rhombohedral perovskite NiLaO3, Sc atom occupying a Ni lattice site, doped with 12.5% scandium
functional: DFT (r2SCAN)
lattice constant a: 5.496 Å
lattice constant c: 13.17 Å
mean distance from the doped site to its 6 nearest neighbours: 2.041 Å
change in volume per atom: 1.969 %

Ga3Cu4ScO8 [P2/m], Cd atom occupying a Ga lattice site (site 3 of 3), substituted fraction x = 1/6
functional: DFT (r2SCAN)
lattice constant a: 5.355 Å
lattice constant b: 3.092 Å
lattice constant c: 11.39 Å
mean distance from the doped site to its 6 nearest neighbours: 2.216 Å
change in volume per atom: 3.861 %

Zn3Hg3CdTe7 [R3m]
functional: DFT (r2SCAN)
lattice constant a: 4.500 Å
lattice constant c: 77.63 Å

V2Te3 [C2/m]
functional: r²SCAN+D3(BJ)
lattice constant a: 14.30 Å
lattice constant b: 3.392 Å
lattice constant c: 11.94 Å
density: 6.773 g/cm³
mean distance to the nearest neighbour: 2.665 Å
β of the conventional cell: 124.8 °

Co2ZnGe [P4/mmm], Cu substituting for Co, 1 in 16
functional: DFT (r2SCAN)
lattice constant a: 2.859 Å
lattice constant c: 5.749 Å
mean distance from the doped site to its 14 nearest neighbours: 2.664 Å
change in volume per atom: 2.309 %

Ni9Sn2Sb [P4/mmm]
functional: DFT (r2SCAN)
lattice constant a: 3.688 Å
lattice constant c: 11.06 Å

Ni3Al [Pmmn]
functional: DFT (r2SCAN)
lattice constant a: 4.044 Å
lattice constant b: 5.079 Å
lattice constant c: 4.279 Å
density: 7.673 g/cm³
mean distance to the nearest neighbour: 2.463 Å
shortest distance between two atoms: 2.458 Å
measured: Ni3Al (Pm-3m): density 7.5 g/cm³

Mg2BaP2O8 [R-3]
functional: hybrid DFT (HSE06)
lattice constant a: 4.846 Å
lattice constant c: 23.48 Å

MgZn4Te5 [I-4m2], Cd substituting for Zn (site 1 of 2), 1 in 12
functional: DFT (r2SCAN)
lattice constant a: 4.385 Å
lattice constant c: 31.19 Å
mean distance from the doped site to its 4 nearest neighbours: 2.815 Å
change in volume per atom: 1.417 %

β-TaLi3O4, Re atom occupying a Ta lattice site, substituted fraction x = 1/4
functional: hybrid DFT (HSE06)
lattice constant a: 8.436 Å
lattice constant b: 8.442 Å
lattice constant c: 9.311 Å
mean distance from the doped site to its 6 nearest neighbours: 1.975 Å
change in volume per atom: -0.765 %

L12 PtFe3 [Pm-3m], Ru atom occupying a Fe lattice site, substituted fraction x = 1/24
functional: DFT (PBEsol)
lattice constant a: 3.673 Å
mean distance from the doped site to its 12 nearest neighbours: 2.595 Å
change in volume per atom: 0.022 %

ordered Cd0.2Hg0.8Se0.4Te0.6 [F222], Bi atom occupying a Te lattice site (next to 4 Hg), substituted fraction x = 1/9
functional: DFT (r2SCAN)
lattice constant a: 6.411 Å
lattice constant b: 6.391 Å
lattice constant c: 32.39 Å
mean distance from the doped site to its 4 nearest neighbours: 2.820 Å
change in volume per atom: 0.487 %

NiRh2Ru7 [P3m1], Co atom occupying a Ru lattice site (site 5 of 7), doped with 3.57% cobalt
functional: DFT (PBEsol)
lattice constant a: 2.677 Å
lattice constant c: 21.02 Å
mean distance from the doped site to its 12 nearest neighbours: 2.634 Å
change in volume per atom: -0.605 %

GaFe2AgTe4 [I-42m], Li atom occupying a Fe lattice site, substituted fraction x = 1/8
functional: DFT (r2SCAN)
lattice constant a: 6.186 Å
lattice constant c: 12.28 Å
mean distance from the doped site to its 4 nearest neighbours: 2.700 Å
change in volume per atom: 0.313 %

CuNiLa2O6 [R-3]
functional: DFT (r2SCAN)
lattice constant a: 5.459 Å
lattice constant c: 13.13 Å
density: 7.293 g/cm³
mean distance to the nearest neighbour: 2.019 Å
shortest distance between two atoms: 1.894 Å

Ni2PuSi2 [I4/mmm], W atom occupying a Pu lattice site, substituted fraction x = 1/8
functional: DFT (PBEsol)
lattice constant a: 3.827 Å
lattice constant c: 9.697 Å
mean distance from the doped site to its 16 nearest neighbours: 2.972 Å
change in volume per atom: -2.288 %

AlNb4C2As [P-6m2]
functional: DFT (r2SCAN)
lattice constant a: 3.229 Å
lattice constant c: 12.86 Å

SnLa2SrO6 [R-3], K atom occupying a Sr lattice site, substituted fraction x = 1/4
functional: DFT (r2SCAN)
lattice constant a: 6.138 Å
lattice constant c: 14.51 Å
mean distance from the doped site to its 6 nearest neighbours: 2.557 Å
change in volume per atom: 0.936 %

NiSeS [R-3m]
functional: r²SCAN+D3(BJ)
lattice constant a: 3.480 Å
density: 5.539 g/cm³
mean distance to the nearest neighbour: 2.306 Å

Ga5Mn2 [P4/mbm]
functional: DFT (PBEsol)
lattice constant a: 8.651 Å
lattice constant c: 2.648 Å
measured: a = 8.859, c = 2.709 Å (293 K, diffraction)

Mo3TiS5Se3 [P3m1], Te atom occupying a Se lattice site (site 3 of 3), substituted fraction x = 1/9
functional: r²SCAN+D3(BJ)
lattice constant a: 3.263 Å
lattice constant c: 25.13 Å
mean distance from the doped site to its 3 nearest neighbours: 2.698 Å
change in volume per atom: 1.070 %

Al4InPt3Ca2 [P-4m2], Y atom occupying a Ca lattice site, doped with 25% yttrium
functional: DFT (r2SCAN)
lattice constant a: 4.249 Å
lattice constant c: 10.78 Å
mean distance from the doped site to its 16 nearest neighbours: 3.325 Å
change in volume per atom: -0.460 %

Al3P2As [P3m1], Se atom occupying an As lattice site, substituted fraction x = 1/4
functional: DFT (r2SCAN)
lattice constant a: 3.918 Å
lattice constant c: 9.545 Å
mean distance from the doped site to its 4 nearest neighbours: 2.524 Å
change in volume per atom: -0.464 %

InCdAgSe3 [Cm]
functional: DFT (r2SCAN)
lattice constant a: 14.29 Å
lattice constant b: 4.289 Å
lattice constant c: 6.157 Å

In7N2P3As2 [P1], S atom occupying a P lattice site (site 1 of 3), substituted fraction x = 1/6
functional: DFT (r2SCAN)
lattice constant a: 4.050 Å
lattice constant b: 6.949 Å
lattice constant c: 12.12 Å
mean distance from the doped site to its 4 nearest neighbours: 2.605 Å
change in volume per atom: 0.919 %

α-Sn [Fd-3m], substitutional Ti impurity, substituted fraction x = 1/32
functional: DFT (r2SCAN)
lattice constant a: 6.555 Å
mean distance from the doped site to its 4 nearest neighbours: 2.760 Å
change in volume per atom: -0.536 %

SnFeNbLi [F-43m], Co atom occupying a Fe lattice site, substituted fraction x = 1/8
functional: DFT (r2SCAN)
remark: doubtful
lattice constant a: 6.142 Å
mean distance from the doped site to its 8 nearest neighbours: 2.668 Å
change in volume per atom: 1.126 %

SnTi2 [P63/mmc], Cu atom occupying a Sn lattice site, substituted fraction x = 1/12
functional: DFT (r2SCAN)
lattice constant a: 4.703 Å
lattice constant c: 5.620 Å
mean distance from the doped site to its 11 nearest neighbours: 2.841 Å
change in volume per atom: -1.113 %

Pb7STe6 [C2/m]
functional: DFT (r2SCAN)
lattice constant a: 7.905 Å
lattice constant b: 4.564 Å
lattice constant c: 26.19 Å

MgLa4Sr [P4/mmm]
functional: DFT (r2SCAN)
lattice constant a: 3.836 Å
lattice constant c: 15.53 Å
density: 4.852 g/cm³
mean distance to the nearest neighbour: 3.605 Å
mean distance from Sr to its 12 nearest neighbours: 4.026 Å

HfPd2Cu [P4/mmm]
functional: DFT (r2SCAN)
lattice constant a: 3.347 Å
lattice constant c: 5.584 Å
density: 12.07 g/cm³
mean distance to the nearest neighbour: 2.707 Å
shortest distance between two atoms: 2.665 Å

Cd2HgZn2Se5 [R3m]
functional: DFT (r2SCAN)
lattice constant a: 4.196 Å
lattice constant c: 52.03 Å